Computed values

| Compound | Symmetry | System | Method | Remark | Result | expt. |
|---|---|---|---|---|---|---|
| cubic Cs2 F6 Ga1 Rb1 | #225 | O at the F position (O_{F}), site fraction 1/18 | HSE | - | calculated largest spacing between adjacent energy levels near the Fermi level 5.065 eV; calculated energy gap between occupied and unoccupied states 0.000 eV; total spin moment ms of the cell 1 μ_B; largest local spin magnetic moment μ_spin 0.898 μ_B | - |
| monoclinic Al1 Nb1 Ta1 W5 | #6 | - | MACE-MPA-0 (machine-learned potential) | - | enthalpy of formation 0.0 eV atom⁻¹ | - |
| Ta2Ru3IrAl2 | P4mm | (110) surface, 6.5 Å film | PET-OMAD-S (machine-learned potential) | - | specific surface energy 2.3 J m⁻² | - |
| orthorhombic Rh1 Sn4(110) | #68 | film 11.1 angstroms in thickness | r²SCAN | - | mean nearest-neighbour distance 2.681 angstrom; distance between the top and bottom atomic planes of the slab 10.08 angstrom; minimum interatomic distance 2.656 angstrom | - |
| tetragonal In1 Sn5 Y8 | #82 | - | HSE | - | electronic DOS in a window of about ±0.4 eV centered on the Fermi energy 0.392 states/eV per atom | - |
| K2NaInP2 | C2/c | C substituting for P, 1 in 8 | MACE-MPA-0 (machine-learned potential) | - | substitutional energy 4.0 eV | - |
| 1T-VSe₂ | #164 | Ge at the Se position (Ge_{Se}), site fraction 1/18 | r2SCAN+D3(BJ) | - | electronic DOS in a window of about ±0.4 eV centered on the Fermi energy 0.580 states/eV per atom; spin polarisation near the Fermi level 61.54 %; total spin moment ms of the cell 11.39 μ_B; largest local spin magnetic moment μ_spin 1.539 μ_B | - |
| orthorhombic O3 V1 Zn1(001) | #62 | film 5.0 angstroms in thickness | HSE | - | VBM depth below vacuum 6.4 eV | - |
| orthorhombic B1 O2 Se1 Y1 | #36 | - | GGA-PBEsol | - | electron band mass 1.47 m0 | - |
| tetragonal N2 V1 Zr1 | #141 | Fe at the vanadium position (Fe_{V}), site fraction 1/8 | r²SCAN | not the ground state | substitutional energy 1.8 eV | - |
| rhombohedral Co1 Cu5 Sn6(112̄0) | #148 | film 7.0 angstroms in thickness | r²SCAN | - | workfunction 4.3 eV | - |
| tetragonal Co1 Pd1 Pt2(110) | #123 | film 7.6 angstroms in thickness | GGA-PBEsol | - | electronic DOS in a window of about ±0.2 eV centered on the Fermi energy 1.176 states/eV per atom; spin polarisation near the Fermi level -33.38 %; largest local spin magnetic moment μ_spin 2.063 μ_B | - |
| tetragonal Co1 Cr2 | #139 | neutral missing Co atom (V_{Co}), 27-site supercell | MS-PBEl | - | electronic DOS in a window of about ±0.4 eV centered on the Fermi energy 0.873 states/eV per atom | - |
| trigonal S3 Se1 V1 W1 | #156 | neutral Se self-interstitial (Seᵢ), 36-atom cell, chemical potentials of the pure elements | vdW-DF-cx | doubtful: it includes the strain energy of another functional's geometry | energy of formation 1.6 eV | - |
| α-PbO2-type GeO₂ | - | Mg at the Ge position (Mg_{Ge}), site fraction 1/8 | r2SCAN+D3(BJ) | - | calculated largest spacing between adjacent energy levels near the Fermi level 2.623 eV; calculated energy gap between occupied and unoccupied states 0.000 eV | undoped GeO2 (rutile, P42/mnm): band gap = 4.6 eV (single crystal, spectroscopic ellipsometry) |
| PdNi7 | R-3m | (11-20) surface, 3.8 Å film | GGA-PBEsol | - | specific surface energy 2.5 J m⁻² | - |